At the HSE06 level, HfS (space group P63/mmc) shows a volume per atom of 16.8 Å³/atom. In experiments on WS2 (P63/mmc), the volume is 17.68 Å³/atom (diffraction). According to r2SCAN+rVV10, 2H-WS$_2$ has a volume per atom of 18.1 Å³/atom. At the HSE06 level, RbKTl2Br3Cl (space group Pm) shows a volume per atom of 38.1 Å³/atom. According to PET-MAD-S 1.6 (machine-learned potential), NaSnH (space group P2$_1$/m, #11) has a volume per atom of 21.5 Å³/atom. At the PBE0 level, NaLiPbGeS$_4$ (space group I$\bar{4}$, #82) shows a volume per atom of 22.1 Å³/atom. Experiment gives InN (P63mc) a volume of 15.39 Å³/atom (diffraction). According to r2SCAN, cubic InN has a volume per atom of 15.7 Å³/atom. At the PBEsol level, ordered Zr$_{0.5}$Ti$_{0.5}$ (space group P$\bar{6}$m2, #187) (1 + 1 superlattice) shows a volume per atom of 19.7 Å³/atom. At the EAM (force field) level, Zr$_3$NiAgCuAl$_3$ (space group P$\bar{6}$, #174) shows a volume per atom of 17.5 Å³/atom. At the r2SCAN level, NbCo$_3$S$_4$ (space group P$\bar{4}$3m, #215) (remark: not the ground state; doubtful: the cells may be in different spin or electronic states, so their differences needn't come from the stated change) shows a volume per atom of 19.3 Å³/atom. At the revTPSS level, MgHf$_2$Au$_3$ (space group P4/mmm, #123) shows a volume per atom of 18.3 Å³/atom. According to HSE06, Ta$_3$Pb (space group P4/mmm, #123) has a volume per atom of 19.1 Å³/atom. At the N12 level, Nb$_2$WZn (space group P4/mmm, #123) shows a volume per atom of 16.3 Å³/atom. According to MACE-MPA-0+D3(BJ) (machine-learned potential), LaAgTe$_2$ (space group P$\bar{4}$2$_1$m, #113) has a volume per atom of 31.5 Å³/atom. According to TM, BaGaPO (space group P3m1) has a volume per atom of 21.5 Å³/atom. At the r2SCAN level, Sc$_2$ZrS$_4$ (space group Cmmm, #65) shows a volume per atom of 19.8 Å³/atom. According to optB86b-vdW, TiNbAu (space group P4/nmm, #129) (+2.4% uniaxial strain along [100]) has a volume per atom of 17.3 Å³/atom.